We ran DFT-LDA on the (11-20) surface plane of Hg3Zn2Se2Te3 [R3m, rhombohedral] (6.7 Å thick film) (remark: doubtful: it includes the strain energy of another functional's geometry) and found that its surface energy is 0.38 J/m².
When InGaSSe [R3m] is calculated with SevenNet-0+D3(BJ) (machine-learned potential), the shear modulus (Hill average) is 15.20 GPa, the Young's modulus (Hill average) is 39.34 GPa, the elastic constant C11 is 79.56 GPa, the elastic constant C12 is 29.23 GPa, the elastic constant C13 is 10.33 GPa and the elastic constant C33 is 45.57 GPa.
When a (100)-oriented film of HfO2 (thickness t ≈ 12 Å) is calculated with r2SCAN meta-GGA, the calculated band gap is 4.56 eV.
When the (010) surface plane of In2Al2N3P [Cm, monoclinic] (8.8 Å thick film) is calculated with r2SCAN meta-GGA, the electron affinity is 4.26 eV.
When BaSiN2 [Cmce, orthorhombic] is calculated with PET-MAD-S 1.6 (machine-learned potential), the volume is 15.2 Å³ per atom. Experiment gives BaSiN2 (Cmce) a volume of 15.09 Å³/atom (150 K, diffraction).
We ran DFT (PBEsol) on a neutral vacant Mg site (next to 3 In and 9 Mg) in Mg5In [P-62m, hexagonal] (magnesium-rich, 36 atoms/cell) and found that its defect formation energy is 0.62 eV.
We ran PET-OMAD-S (machine-learned potential) on a Cd dopant on a B site (site 1 of 4) in GaB2As3 [P3m1, trigonal] (1 of 16 replaced) and found that its substitution energy is 1.14 eV.
When an atomically thin sheet of ZrSnSe4 [P2/m, monoclinic] (thickness of 2 layers) is calculated with DFT (PBEsol), the density of states within about 0.2 eV of the Fermi level is 0.227 states/eV per atom.